Formula & Space group & Case & Method & Remark & Result & lab value \\
\hline
SiB5C & Cm & - & DFT (r2SCAN) & - & shear modulus 205 GPa; Young's modulus 465 GPa & - \\
FeMoO4 & Pnc2 & - & r2SCAN+U & - & bulk modulus 197 GPa & - \\
tetragonal C$_{8}$Co$_{2}$Ti$_{8}$Zn & I4/mmm & double counting: fixed, bands: r2scan, kelvin: 600 & r2SCAN+DMFT at 600 K with a fixed double counting & - & magnetic ions' share of the states at the poorer edge of the gap by DMFT, taken as 0 if there is no gap or a wide band sets it 0.00 % & - \\
cubic AlHgSc(331) slab & F$\bar{4}$3m & - & DFT (r2SCAN) & may be polar & surface energy 1.36 J/m2 & - \\
monoclinic IrO$_{6}$Sc$_{2}$Sr & P2$_{1}$ & - & DFT (r2SCAN) & - & magnetic moment 0.00 μB/atom & - \\
cubic AlCr & Pm$\bar{3}$m & - & DFT (r2SCAN) & - & volume 14.5 Å³/atom & - \\
FeCo & R-3m & - & DFT (r2SCAN) & - & formation energy 0.01 eV/atom & - \\
Mn3CrO6 & Ia-3 & - & r2SCAN+U & - & density 4.97 g/cm³; energy above competing phases -22 meV/atom & - \\
LaTcO2N & Pna21 & - & hybrid DFT (HSE06) & - & calculated least direct gap 1.65 eV; density 7.52 g/cm³ & - \\
double perovskite BiCl$_{6}$Cs$_{2}$Cu & Fm$\bar{3}$m & - & HSEsol & - & calculated band gap 2.11 eV & - \\
triclinic Cu$_{2}$O$_{4}$Ru & P$\bar{1}$ & - & DFT (r2SCAN) & - & magnetic moment 0.02 μB/atom & - \\
hexagonal OV & P6$_{3}$/mmc & - & hybrid DFT (HSE06) & - & volume 9.8 Å³/atom & OV (Fm-3m): volume = 8.57 Å³/atom (diffraction) \\
hexagonal F$_{6}$KNaTi & P6$_{3}$mc & - & DFT (r2SCAN) & - & density 2.41 g/cm³; energy above competing phases 56 meV/atom; cohesive energy 4.76 eV/atom & - \\
orthorhombic O$_{5}$RhTiY & Cmc2$_{1}$ & - & DFT (r2SCAN) & - & calculated band gap 0.92 eV & - \\
Cu2WS7 & P21 & - & r2SCAN+D4 & - & volume 23.4 Å³/atom & - \\
Cr2Ge3O10 & Cm & - & r2SCAN+rVV10 & - & density 5.73 g/cm³; energy above competing phases 24 meV/atom; cohesive energy 5.23 eV/atom & - \\
triclinic F$_{2}$NReSeY & P$\bar{1}$ & - & r2SCAN+rVV10 & - & density 6.85 g/cm³; energy above competing phases 89 meV/atom; cohesive energy 5.92 eV/atom & - \\
triclinic NbO$_{4}$Zr & P$\bar{1}$ & - & DFT (r2SCAN) & - & density 6.00 g/cm³; energy above competing phases 59 meV/atom; cohesive energy 7.12 eV/atom & - \\
tetragonal Al$_{17}$BeFe$_{9}$ & I4mm & - & DFT (r2SCAN) & - & formation energy -0.18 eV/atom & - \\
orthorhombic GeO$_{7}$Ta$_{2}$ & Pnna & - & r2SCAN+rVV10 & - & formation energy -2.69 eV/atom & - \\
La2Ti2O7 & Cmc21 & - & DFT (r2SCAN) & - & bulk modulus 141 GPa & - \\
orthorhombic N$_{4}$RhSr & Fmmm & - & DFT (r2SCAN) & - & density 4.87 g/cm³; cohesive energy 4.71 eV/atom; states at Fermi level 0.027 per eV per atom & - \\
tetragonal InO & I4/mmm & - & DFT (r2SCAN) & - & volume 18.2 Å³/atom & - \\
rhombohedral Al$_{2}$AsSb & R3m & - & r2SCAN+rVV10 & - & magnetic moment 0.00 μB/atom & - \\
Al2IrO5 & C2/c & - & DFT (r2SCAN) & - & formation energy -2.35 eV/atom & - \\
AgPt2S3 & P42/mmc & - & DFT (r2SCAN) & - & volume 19.9 Å³/atom & - \\
tetragonal CNbO$_{4}$ & P4$_{2}$/mnm & - & r2SCAN+rVV10 & - & formation energy -1.89 eV/atom & - \\
orthorhombic GeO$_{4}$Pt & Cmmm & without spin polarization & DFT (r2SCAN) & - & volume 10.1 Å³/atom & - \\
orthorhombic Br$_{3}$CCs$_{4}$N(111) slab & Aem2 & - & DFT (r2SCAN) & - & surface energy 0.15 J/m2 & - \\
NbNF2 & P21/c & - & r2SCAN+rVV10 & - & calculated band gap 1.84 eV & - \\
Co3Sn3As4 & P21/c & - & r2SCAN+rVV10 & - & density 7.74 g/cm³; energy above competing phases 59 meV/atom; cohesive energy 3.89 eV/atom; states at Fermi level 0.27 per eV per atom & - \\
Fe4Co8Al3P & Pm-3m & - & DFT (r2SCAN) & - & magnetic moment 1.38 μB/atom & - \\